First-principles data

We ran DFT (r2SCAN) on CuPdNb [I4mm, tetragonal] and found that its intraband plasma frequency is 5.94 eV, its r.m.s. Fermi speed is 5.10 ×10⁵ m/s, its product of electrical resistivity ρ and carrier mean free path λ is 7.62 ×10⁻¹⁶ Ω m², its smallest principal plasma frequency is 5.12 eV, its largest intraband plasma frequency is 6.31 eV and its resistivity scaling figure of merit ρλ for the best axis is 6.86 ×10⁻¹⁶ Ω m².

When SnErCsI$_6$ [P312, trigonal] is calculated with r2SCAN+rVV10, the zz component of the I electric-field-gradient tensor in its principal axis system is -17.6 ×10²¹ V/m², the asymmetry parameter of the electric field gradient at I is 0.57, the modulus of the iodine nuclear quadrupole coupling e²Qq/h is 293 MHz and the highest NQR transition frequency for I is 83.1 MHz.

When HgGeSe [Pmn21] is calculated with r2SCAN+rVV10, the zz component of the Ge electric-field-gradient tensor in its principal axis system is -6.63 ×10²¹ V/m², the asymmetry parameter of the electric field gradient at Ge is 0.54, the modulus of the germanium nuclear quadrupole coupling e²Qq/h is 31.4 MHz, the highest NQR transition frequency for Ge is 5.11 MHz, the zz component of the Se electric-field-gradient tensor in its principal axis system is -7.52 ×10²¹ V/m² and the asymmetry parameter of the electric field gradient at Se is 0.84.

When Ra2LaIrO6 [Fm-3m] is calculated with hybrid DFT (HSE06), the computed electronic band gap is 1.03 eV.

When cementite-type Cr$_3$C is calculated with DFT (r2SCAN), the spontaneous magnetization is 0.009 T and the spin polarization at the Fermi level is -15 %.

We ran DFT (r2SCAN) on BiYO$_4$ [P2/c, monoclinic] and found that its bulk modulus B$_0$ is 134 GPa.

When La$_2$O$_2$(CO$_3$) (lanthanum oxycarbonate) [Cmcm, orthorhombic] is calculated with r2SCAN shifted to the HSE06 gap, the optical absorption edge at 1 μm⁻¹ (direct transitions only) is 5.90 eV, the computed absorption threshold measured from the band-gap energy is 0.44 eV, the optical absorption edge at 10 μm⁻¹ (direct transitions only) is 6.58 eV, the coefficient of direct absorption for 589 nm light is 0.00 per μm and the ideal solar cell efficiency η (thickness L = 0.5 μm, direct absorption) is 0.0 %.

We ran r2SCAN+rVV10 on ordered Bi$_2$Se$_{1.5}$S$_{1.5}$ [Pmc2$_1$, orthorhombic] and found that its bulk modulus B$_0$ is 36 GPa.

We ran r2SCAN shifted to the HSE06 gap on Ra$_2$BiCmO$_6$ [C2/m, monoclinic] and found that its computed absorption threshold measured from the band-gap energy is 0.49 eV, its optical absorption edge at 10 μm⁻¹ (direct transitions only) is 2.85 eV, its coefficient of direct absorption for 589 nm light is 0.00 per μm and its ideal solar cell efficiency η (thickness L = 0.5 μm, direct absorption) is 10.0 %.

When ordered Pd$_3$Sn$_{0.75}$Ge$_{0.25}$ [P4/mmm, tetragonal] is calculated with DFT (r2SCAN), the PDOS(E$_F$) of palladium 4d orbitals per eV per atom of Pd is 0.25, the PDOS(E$_F$) of tin 5s orbitals per eV per atom of Sn is 0.047, the PDOS(E$_F$) of tin 5p orbitals per eV per atom of Sn is 0.051, the PDOS(E$_F$) of germanium 4s orbitals per eV per atom of Ge is 0.008 and the PDOS(E$_F$) of germanium 4p orbitals per eV per atom of Ge is 0.046.

We ran r2SCAN+rVV10 on TaSrCsS$_4$ [P2$_1$/m, monoclinic] and found that its modulus of the strontium nuclear quadrupole coupling e²Qq/h is 29.8 MHz, its highest NQR transition frequency for Sr is 4.90 MHz, its zz component of the Ta electric-field-gradient tensor in its principal axis system is -9.43 ×10²¹ V/m², its asymmetry parameter of the electric field gradient at Ta is 0.53, its modulus of the tantalum nuclear quadrupole coupling e²Qq/h is 723 MHz and its highest NQR transition frequency for Ta is 150 MHz.

When VGdOSe$_2$ [C2/m, monoclinic] is calculated with DFT (r2SCAN), the per-atom electron population of the occupied O(2p) states is 4.9, the occupied O 2p band center relative to the Fermi level is -4.89 eV, the per-atom electron population of the occupied Se(4p) states is 4.6 and the occupied Se 4p band center relative to the Fermi level is -3.34 eV.

When Hg$_2$Rb$_3$F$_7$ [I4/mmm, tetragonal] is calculated with DFT (r2SCAN), the average QTAIM charge of Rb is 0.91 e, the average QTAIM charge of Hg is 1.30 e and the average QTAIM charge of F is -0.76 e.

When Ag3Bi3SnSe8 [R-3m] is calculated with r2SCAN+rVV10, the occupied Sn 5s band center relative to the Fermi level is -8.18 eV, the per-atom electron population of the occupied Sn(5p) states is 2.1, the per-atom electron population of the occupied Se(4p) states is 4.6 and the occupied Se 4p band center relative to the Fermi level is -3.08 eV.

We ran r2SCAN+rVV10 on C34H8Cu4F20 [P-1] and found that its per-atom electron population of the occupied F(2p) states is 5.1 and its F 2p-band center vs. VBM (occupied states) is -6.83 eV.

We ran r2SCAN+rVV10 on CON6 [Pnma] and found that its volume per atom is 12.8 Å³/atom. As measured, CON6 (Pnma) has a volume of 13.58 Å³/atom (150 K, diffraction).

We ran DFT (r2SCAN) on GaHf$_3$C [Cmcm, orthorhombic] and found that its color coordinate L* is 73, its CIE a* is -1, its CIELAB b* is 6 and its CIELAB chroma C* is 6.

We ran DFT (r2SCAN) on Ga$_2$RuLa [Pnma, orthorhombic] and found that its 44 component of the elastic stiffness tensor in Voigt notation is 60.9 GPa, its 55 component of the elastic stiffness tensor in Voigt notation is 20.5 GPa and its 66 component of the elastic stiffness tensor in Voigt notation is 60.2 GPa.

When In$_4$Ca$_5$Ge [P4/mmm, tetragonal] is calculated with DFT (r2SCAN), the zz component of the Ge electric-field-gradient tensor in its principal axis system is 0.90 ×10²¹ V/m², the asymmetry parameter of the electric field gradient at Ge is 0.00, the modulus of the germanium nuclear quadrupole coupling e²Qq/h is 4.27 MHz and the highest NQR transition frequency for Ge is 0.712 MHz.

When Cu$_4$KS$_3$ [P4/mmm, tetragonal] is calculated with DFT (r2SCAN), the PDOS(E$_F$) of copper 3d orbitals per eV per atom of Cu is 0.40 and the PDOS(E$_F$) of sulfur 3p orbitals per eV per atom of S is 0.55.

We ran DFT (r2SCAN) on Pd4Au3Sn2 [C2/m] and found that its 11 component of the elastic stiffness tensor in Voigt notation is 196 GPa, its 12 component of the elastic stiffness tensor in Voigt notation is 148 GPa, its 13 component of the elastic stiffness tensor in Voigt notation is 117 GPa, its 22 component of the elastic stiffness tensor in Voigt notation is 187 GPa, its 23 component of the elastic stiffness tensor in Voigt notation is 131 GPa and its 33 component of the elastic stiffness tensor in Voigt notation is 175 GPa.

When Ba3MgPa2O9 [P-3m1] is calculated with r2SCAN + SOC, the valence-band spin splitting Δ$_v$ is 0.00 meV, the valence-band spin-splitting constant is 0.00 eV Å, the spin splitting Δ$_{CB}$ is 0.00 meV and the conduction-band spin-splitting coefficient α is 0.00 eV Å.

We ran DFT (r2SCAN) on Cu$_2$NiMg [P4/mmm, tetragonal] and found that its unscreened plasma energy of the conduction electrons is 5.57 eV, its smallest eigenvalue of the unscreened plasma frequency tensor is 4.34 eV, its lowest plasmon energy is 10.02 eV, its plasmonic quality factor −ε$_1$/ε$_2$ at 633 nm is 0.32, its opaque-surface solar absorptance α$_{sol}$ is 34 % and its luminous transmittance of a 10 nm thick film is 22 %.

We ran DFT (r2SCAN) on MgMnIr2 [P4/mmm] and found that its DOS(E$_F$) (with SOC) is 0.54 per eV per atom and its binding energy per atom relative to free atoms (SOC included) is 4.81 eV atom⁻¹.

When Y$_3$Se$_2$S$_2$ [C2/m, monoclinic] is calculated with r2SCAN+rVV10, the computed electronic band gap is 0.00 eV.

We ran r2SCAN+U+rVV10 on RbHgFe2I8 [P1] and found that its volume per atom is 43.1 Å³/atom.

We ran r2SCAN + SOC on CuBi$_2$AgSe$_4$ [Pmn2$_1$, orthorhombic] and found that its valence-band spin splitting Δ$_v$ is 35 meV and its spin splitting Δ$_{CB}$ is 120 meV.

When Sn$_3$CoLa$_3$ [C2/m, monoclinic] is calculated with DFT (r2SCAN), the absolute local spin moment on Co including SOC is 1.82 μ_B.

We ran r2SCAN+rVV10 on InP$_5$ [Pmc2$_1$, orthorhombic] and found that its VB1–VB2 splitting is 0.02 eV.

When Rh2O3(II)-type alumina is calculated with DFT (r2SCAN), the average Bader volume of Al is 3.2 Å³ and the average Bader volume of O is 11.7 Å³.

When Er6CoTe2 [Amm2, #38] is calculated with r2SCAN+rVV10, the M$_{tot}$ (excl. 4f) is 0.00 μB per formula unit.

When TaSr$_3$O$_6$ [P2$_1$/c, monoclinic] is calculated with DFT (r2SCAN), the 46 component of the elastic stiffness tensor in Voigt notation is -5.7 GPa.